Calculated properties

When TiNbZn4 (F-43m) ((001) plane strained biaxially by -4.5%) is calculated with DFT-PBEsol, the calculated VBM–CBM gap is 0.0 eV.
We ran RPA@r2SCAN on AgLi2IrH6 (P-3m1) and found that its formation enthalpy is -0.2 eV atom⁻¹.
We ran r2SCAN+rVV10 on C12H11Cl3CoN6 (P-1) and found that its volume per atom is 12 Å³ per atom. As measured, it has a volume of 11.87 Å³/atom (100 K, diffraction).
We ran PET-OMat-S (machine-learned potential) on NaIn4I5 (R-3m) and found that its elastic stiffness coefficient c44 is 10.29 GPa, its Poisson's ratio νH in the Hill approximation is 0.318, its vL (polycrystal) is 2.210 km/s, its transverse sound velocity vt of the polycrystalline aggregate is 1.142 km/s and its Debye temperature ΘD from the average sound velocity is 109.5 K.
When HfZrTi2S4Se4 (C2/m) is calculated with r2SCAN+rVV10 (remark: doubtful: it includes the strain energy of another functional's geometry), the formation enthalpy is -1.5 eV atom⁻¹.
We ran rev-vdW-DF2 on AuSe2Br6 (P-1) and found that its electronic density of states near the Fermi level (within about 0.2 eV) is 0.328 states/eV per atom.
When TeSe (P6_3/mmc) is calculated with DFT-HSE06, the calculated VBM–CBM gap is 0.0 eV. Experimentally, Se0.5Te0.5 (alloy, P3121) has an optical gap of 0.75 eV (approximate, nominal composition, optical absorption).
When CaIrO3-type magnesium metasilicate (-1.2% uniaxial strain parallel to [100]) is calculated with WC, the calculated lowest direct bandgap is 5.203 eV. In experiments on unstrained MgSiO3 (enstatite, Pbca), the band gap is 8.8 eV (300 K, normal-incidence specular reflectance).
We ran r2SCAN+D3(BJ) on strontium nitride fluoride (Sr2NF) (Fd-3m) and found that its me* is 0.39 mₑ.
We ran HISS on Fe2InSi (P4/mmm) (AFM, alternating (110) planes) and found that its calculated VBM–CBM gap is 0.0 eV.
When ScGeNO2 (Imma) is calculated with TM, the volume per atom is 10 Å³ per atom.
We ran DFT-r2SCAN on carbon ditelluride (CTe2) (Cmce) (P = 3 GPa) and found that its electronic density of states near the Fermi level (within about 0.2 eV) is 0.094 states/eV per atom.
When IrPt2CoAl4 (Cmmm) is calculated with SG4, the electronic density of states near the Fermi level (within about 0.2 eV) is 0.291 states/eV per atom.
We ran DFT-PBEsol on Ti3VN4 (Cmmm) ((001) plane strained biaxially by -2.25%) and found that its electronic density of states near the Fermi level (within about 0.2 eV) is 0.447 states/eV per atom, its E(ε) − E(0) is 19.40 meV per atom and its average in-plane normal stress (+ tensile, − compressive) is -15.71 GPa.
When In2MnZnF6 (Fm-3m) (-2% uniaxial strain parallel to [110]) is calculated with DFT-r2SCAN, the largest single-site spin moment (m_max) is 4.423 Bohr magnetons, the M_orb for the most magnetic atomic species is 0.002 Bohr magnetons, the E(ε) − E(0) is 1.136 meV per atom and the σ_uniaxial (tensile > 0) is -1.299 GPa.
When BClBrI (P21/m) (-0.5% biaxial strain in the (010) plane) is calculated with r2SCAN+D3(BJ), the volume per atom is 32 Å³ per atom.
We ran DFT-r2SCAN on Ba3Nb2SnO9 (P-3m1) ((10-10) plane strained biaxially by +1%) and found that its volume per atom is 14 Å³ per atom.
When RhNiCuAl2 (P3m1) (at 3 GPa) is calculated with DFT-r2SCAN, the electronic density of states near the Fermi level (within about 0.2 eV) is 0.456 states/eV per atom.
When C2H6Br5SeTa (Cmc2_1) (P = 4 GPa) is calculated with r2SCAN+rVV10+SOC, the volume per atom is 16 Å³ per atom.
We ran MACE-MPA-0 (machine-learned potential) on Mn2Pt5Co (P3m1) and found that its volume per atom is 15 Å³ per atom.
When TiPdSi (P4/nmm) is calculated with TPSS, the electronic density of states near the Fermi level (within about 0.2 eV) is 0.821 states/eV per atom.
We ran DFT-PBEsol on Al6P3AsSb2 (P3m1) (lattice parameters set to Ga6P3AsSb2 values) and found that its G_Hill is 37.25 GPa, its E_VRH is 95.76 GPa, its elastic stiffness coefficient c11 is 130.7 GPa, its elastic stiffness coefficient c12 is 48.29 GPa, its elastic stiffness coefficient c13 is 41.91 GPa and its elastic stiffness coefficient c33 is 144.4 GPa.
When TiWS2Se2 (P-3m1) is calculated with vdW-DF-cx, the electronic density of states near the Fermi level (within about 0.2 eV) is 0.310 states/eV per atom.
When uranium trialuminide (UAl3) (Pm-3m) (+1.5% uniaxial strain parallel to [001]) is calculated with PBEsol+SOC (remark: not the ground state), the net spin moment is 0.4 Bohr magnetons per atom.